First-principles data

AuPd₂ (Immm, no. 71) was studied in r²SCAN, where its volume per atom equals 15.8 A^3/atom.
Within WC, 2H-Si₀.₅Ge₀.₅ is found to have a volume per atom of 21.4 A^3/atom.
Lu₄O₉Sr₃ (R3, no. 146) was studied in SevenNet-0 (machine-learned potential), where its volume per atom equals 15.5 A^3/atom.
HfMoWC2 (R3m) was studied in SevenNet-0 (machine-learned potential), where its volume per atom equals 12.8 A^3/atom.
CN₂Ta₃ (Cm, no. 8) was studied in PET-OMAD-S (machine-learned potential), where its volume per atom equals 10.8 A^3/atom.
Zr3N2 (R-3m) (at 4.5 GPa) was studied in SCAN+rVV10, where its volume per atom equals 14.2 A^3/atom.
AlNbO4 (I-4m2) (-1% biaxial strain in the (001) plane) was studied in GGA-PBEsol, where its volume per atom equals 11.3 A^3/atom.
wurtzite GaP (+1.2% biaxial strain parallel to (10-10)) was studied in PET-OMAD-S (machine-learned potential), where its volume per atom equals 20.4 A^3/atom. Experimentally, unstrained GaP (F-43m) has a volume of 20.24 Å³/atom (diffraction).
Within GGA-PBEsol, Mo2VSi6 (C222) is found to have a volume per atom of 13.0 A^3/atom.
AuCsMgTe₂ (Cmme, no. 67) was studied in AM05, where its volume per atom equals 36.0 A^3/atom.
Within PBE0, hexagonal Al₄C₄Si (uniaxially strained by +2% along [1-100]) is found to have a volume per atom of 11.3 A^3/atom. Measurements on unstrained Al4C4Si (P63mc) find a volume of 11.20 Å³/atom (298 K, diffraction).
Within MACE-MPA-0 (machine-learned potential), ZnO (F-43m) is found to have a volume per atom of 12.4 A^3/atom. In the lab, ZnO (P63mc) shows a volume of 11.90 Å³/atom (293 K, diffraction).
ordered SiS₀.₅Te₀.₅Se (Cm, no. 8) was studied in r2SCAN+D3(BJ), where its volume per atom equals 29.5 A^3/atom.
Within HISS, AlAuCuHf (F-43m, no. 216) is found to have a volume per atom of 16.4 A^3/atom.
Within HSE, Ca₄Cd (P-1, no. 2) is found to have a volume per atom of 38.0 A^3/atom.
Within LAK, Pt3Pd5 (R-3m) is found to have a volume per atom of 16.1 A^3/atom.